Calculated properties

Calculations on InAlPAs in P3m1 (-2.4% biaxial strain in the (0001) plane, other dimensions held) with GFN1-xTB (tight binding) (remark: without LO-TO splitting) yield a highest phonon wavenumber at q = 0 (without LO–TO splitting) of 441 1/cm.

Calculations on YGa3N4 in P3m1, No. 156 with SevenNet-0+D3(BJ) (machine-learned potential) (remark: without LO-TO splitting) yield a highest phonon wavenumber at q = 0 (without LO–TO splitting) of 664 1/cm.

Calculations on SnSi7 in R3 (at 4.5 GPa) with DFT (PBEsol) (remark: without LO-TO splitting) yield a highest phonon wavenumber at q = 0 (without LO–TO splitting) of 501 1/cm.

With DFT (PBEsol), we obtain for ordered Sc0.5Al0.5N in P4/mmm, No. 123 (remark: without LO-TO splitting) a highest phonon wavenumber at q = 0 (without LO–TO splitting) of 630 1/cm.

Calculations on Ti2CoCu in P4/mmm with PET-OMat-S (machine-learned potential) (remark: without LO-TO splitting) yield a highest phonon wavenumber at q = 0 (without LO–TO splitting) of 265 1/cm.

With r2SCAN meta-GGA, we obtain for CoB in Cmcm (+2.4% uniaxial strain along [100]) (remark: without LO-TO splitting) a highest phonon wavenumber at q = 0 (without LO–TO splitting) of 730 1/cm.

Experiment gives unstrained TaK3O8 (I-42m) a highest zone-centre phonon of 833 cm⁻¹ (powder, room-temperature Raman). With r²SCAN+D3(BJ)-ATM, we obtain for TaK3O8 in I-42m, No. 121 ((001) in-plane biaxial strain of +1.5%, no out-of-plane cell relaxation) (remark: without LO-TO splitting) a highest phonon wavenumber at q = 0 (without LO–TO splitting) of 902 1/cm.

Calculations on ordered TlTa0.5Nb0.5O3 in P4/mmm, No. 123 with MACE-MPA-0+D3(BJ) (machine-learned potential) (remark: without LO-TO splitting) yield a highest phonon wavenumber at q = 0 (without LO–TO splitting) of 692 1/cm.

Calculations on γ-molybdenum monocarbide in P-6m2, No. 187 with BLYP (remark: without LO-TO splitting) yield a highest phonon wavenumber at q = 0 (without LO–TO splitting) of 561 1/cm.

Calculations on ordered In0.5Al0.5Sb in R3m, No. 160 (sheared by +2.25% between the [11-20] and [0001] axes) with PET-OMat-S (machine-learned potential) (remark: without LO-TO splitting) yield a highest phonon wavenumber at q = 0 (without LO–TO splitting) of 295 1/cm.

As measured, MgTe (phase not stated) has a zone-centre TO phonon of 235 cm⁻¹ (300 K, Raman spectroscopy). With DFT (PBEsol), we obtain for MgTe (magnesium telluride) in Fm-3m, No. 225 (remark: without LO-TO splitting) a highest phonon wavenumber at q = 0 (without LO–TO splitting) of 158 1/cm.

Calculations on Ti2SnO6 in C222 (on the lattice of SnGe2O6) with DFT (PBEsol) (remark: without LO-TO splitting) yield a highest phonon wavenumber at q = 0 (without LO–TO splitting) of 1070 1/cm.

Experiment gives unstrained BN (hexagonal, AA' stacking, P63/mmc) a highest zone-centre phonon of 1366 cm⁻¹ (Raman spectroscopy). With r2SCAN meta-GGA, we obtain for w-BN in P63mc (+3% uniaxial strain along [0001], other dimensions held) (remark: without LO-TO splitting) a highest phonon wavenumber at q = 0 (without LO–TO splitting) of 1121 1/cm.

Calculations on ordered Mg0.5Zn0.5Cl2 in P2/m, No. 10 with MACE-MPA-0+D3(BJ) (machine-learned potential) (remark: without LO-TO splitting) yield a highest phonon wavenumber at q = 0 (without LO–TO splitting) of 315 1/cm.

With r2SCAN meta-GGA, we obtain for ordered ZnS0.5Te0.5 in R3m, No. 160 (under uniaxial strain of +0.75% in the [0001] direction) (remark: without LO-TO splitting) a highest phonon wavenumber at q = 0 (without LO–TO splitting) of 295 1/cm.

Calculations on NaCl-type scandium arsenide ((001) biaxial strain, ε = -2%) with DFT-LDA (remark: without LO-TO splitting) yield a highest phonon wavenumber at q = 0 (without LO–TO splitting) of 289 1/cm.

Calculations on Ga4As2N3Sb3 in Cm, No. 8 with PET-MAD-S 1.6 (machine-learned potential) (remark: without LO-TO splitting) yield a highest phonon wavenumber at q = 0 (without LO–TO splitting) of 732 1/cm.

With DFT (PBE), we obtain for CdZnS2 in P3m1 (-4.5% biaxial strain in the (0001) plane, other dimensions held) (remark: without LO-TO splitting) a highest phonon wavenumber at q = 0 (without LO–TO splitting) of 363 1/cm.

With SevenNet-0 (machine-learned potential), we obtain for Pt2Ni2GeSi3 in Pm (remark: without LO-TO splitting) a highest phonon wavenumber at q = 0 (without LO–TO splitting) of 344 1/cm.

With PBE+D3(BJ), we obtain for TaTe2 (tantalum ditelluride) in R-3m, No. 166 (remark: without LO-TO splitting) a highest phonon wavenumber at q = 0 (without LO–TO splitting) of 221 1/cm.

With DFT-LDA, we obtain for NiV2 in Fm-3m (remark: without LO-TO splitting) a highest phonon wavenumber at q = 0 (without LO–TO splitting) of 241 1/cm.

With r²SCAN+D3(BJ), we obtain for sulvanite-type copper tantalum selenide (under uniaxial strain of +0.8% in the [111] direction) (remark: without LO-TO splitting) a highest phonon wavenumber at q = 0 (without LO–TO splitting) of 281 1/cm.

Experimentally, unstrained TiO2 (rutile, P42/mnm) has a highest zone-centre phonon of 24.78 THz (B2g mode, Raman scattering). Calculations on rutile TiO2 in P42/mnm (-1.5% biaxial strain in the (001) plane) with Buckingham (force field) (remark: without LO-TO splitting) yield a highest phonon wavenumber at q = 0 (without LO–TO splitting) of 915 1/cm.

With MACE-MPA-0 (machine-learned potential), we obtain for AlInO3 in I4/mcm, No. 140 (remark: without LO-TO splitting) a highest phonon wavenumber at q = 0 (without LO–TO splitting) of 818 1/cm.